{"compound": "As2GeS2Te2", "space_group": "Cm, No. 8", "method": "MS2", "remark": "doubtful: the gap is so narrow that the bands may be crossed or inverted", "calculated electronic band gap [eV]": 0.06}
{"compound": "Cu5In3O4", "space_group": "C2, No. 5", "method": "DFT (PBEsol)", "remark": "doubtful: the gap is so narrow that the bands may be crossed or inverted", "calculated electronic band gap [eV]": 0.05}
{"compound": "3C-SiC", "space_group": "F-43m", "system": "+1% biaxial strain in the (001) plane", "method": "PBE0", "calculated electronic band gap [eV]": 2.80, "lab value": "unstrained SiC (β (cubic, diamond-type), F-43m): band gap = 2.2 eV"}
{"compound": "BaO3SrZn", "space_group": "Imm2, No. 44", "system": "at a pressure of 3 GPa", "method": "GLLB-SC", "calculated electronic band gap [eV]": 2.78}
{"compound": "STeTi", "system": "isolated sheet, constrained to the HfSTe lattice", "method": "hybrid DFT (HSE06)", "remark": "doubtful: the gap is so narrow that the bands may be crossed or inverted", "calculated electronic band gap [eV]": 0.10}
{"compound": "GeO8Si2Sn", "space_group": "C2, No. 5", "method": "PBE0@PBE", "calculated electronic band gap [eV]": 6.12}
{"compound": "In3AlN2Sb2", "space_group": "Cmm2", "method": "DFT (r2SCAN)", "calculated electronic band gap [eV]": 0.00}
{"compound": "BiK2NbO6", "space_group": "Fm-3m, No. 225", "method": "HSE06@PBE", "calculated electronic band gap [eV]": 1.78}
{"compound": "Au10CdSn", "space_group": "C2, No. 5", "method": "DFT (PBE)", "calculated electronic band gap [eV]": 0.00}
{"compound": "copper indium oxide", "space_group": "P-6m2, No. 187", "method": "PW91", "calculated electronic band gap [eV]": 0.00}
{"compound": "BInSb2", "space_group": "Pmma, No. 51", "method": "WC", "calculated electronic band gap [eV]": 0.00}
{"compound": "Li2O8Pd3Te", "space_group": "R-3m, No. 166", "method": "DFT (PBE)", "calculated electronic band gap [eV]": 0.00}
{"compound": "lead metastannate", "space_group": "P4mm, No. 99", "system": "constrained to the PbTiO3 lattice", "method": "GW (G0W0@PBE)", "calculated electronic band gap [eV]": 3.41, "lab value": "unstrained PbSnO3 (Fd-3m): band gap = 2.8 eV (powder, UV-vis diffuse reflectance)"}
{"compound": "KLiSe", "space_group": "P4/nmm", "system": "-0.8% uniaxial strain along [100]", "method": "DFT (PBEsol)", "calculated electronic band gap [eV]": 2.57}
{"compound": "Ca2NH", "space_group": "P-3m1", "system": "-3% uniaxial strain along [0001]", "method": "GW (G0W0@PBE)", "calculated electronic band gap [eV]": 2.28}
{"compound": "IrRu", "space_group": "P4/mmm, No. 123", "method": "DFT-LDA", "calculated electronic band gap [eV]": 0.00}
{"compound": "AlS3V", "space_group": "R32, No. 155", "method": "DFT (PBEsol)", "calculated electronic band gap [eV]": 0.00}
{"compound": "IrNiSi2", "space_group": "Pmn21, No. 31", "system": "biaxially strained by -1.5% in the (001) plane", "method": "DFT (PBEsol)", "calculated electronic band gap [eV]": 0.00}
{"compound": "lead bromide", "space_group": "Pnma, No. 62", "system": "-1% [100] uniaxial strain", "method": "DFT-LDA", "calculated electronic band gap [eV]": 2.24}
{"compound": "ZnGe2Sn3O6", "space_group": "P4mm", "method": "rev-vdW-DF2", "calculated electronic band gap [eV]": 1.29}
{"compound": "Ag2H8SiZn", "space_group": "P3m1, No. 156", "method": "DFT (PBE)", "calculated electronic band gap [eV]": 0.00}
{"compound": "O4SiSn", "space_group": "Cmmm, No. 65", "system": "biaxially strained by +0.75% in the (010) plane", "method": "DFT-LDA", "calculated electronic band gap [eV]": 1.90}
{"compound": "CdZnSe2", "space_group": "P-4m2", "method": "PBE0@PBE", "calculated electronic band gap [eV]": 2.45, "lab value": "CdZnSe2 (alloy, F-43m): band gap = 2.1 eV (experimental value quoted from Adachi's 2009 compilation)"}
{"compound": "GaO3Sc", "space_group": "Pm-3m, No. 221", "method": "revPBE", "calculated electronic band gap [eV]": 0.00}
{"compound": "Bi2Fe2Rb", "space_group": "I4/mmm, No. 139", "system": "without spin polarization", "method": "DFT (PBE)", "calculated electronic band gap [eV]": 0.00}
{"compound": "BaAg2S2", "space_group": "P-3m1", "method": "PBE0", "calculated electronic band gap [eV]": 2.73}
{"compound": "Co2FePd", "space_group": "Pmm2, No. 25", "method": "DFT (PBEsol)", "calculated electronic band gap [eV]": 0.00}
{"compound": "HgMgSe2", "space_group": "P3m1, No. 156", "system": "-1.5% [1-100] uniaxial strain", "method": "HSE06@PBE", "calculated electronic band gap [eV]": 1.08}
{"compound": "rhombohedral aluminum carbide", "method": "HSE06+D3(BJ)", "calculated electronic band gap [eV]": 2.19, "lab value": "band gap = 2.3 eV (single crystal, optical absorption)"}
{"compound": "Co4Fe3Ni5", "space_group": "Pmm2, No. 25", "system": "shear strain of +1.8% between the [001] and [010] directions", "method": "DFT (PBE)", "calculated electronic band gap [eV]": 0.00}
{"compound": "Al2InSb3", "space_group": "P3m1, No. 156", "method": "PBE0", "calculated electronic band gap [eV]": 1.75}
{"compound": "GeO8Zr3", "space_group": "Immm, No. 71", "method": "GW (G0W0@PBE)", "calculated electronic band gap [eV]": 3.46}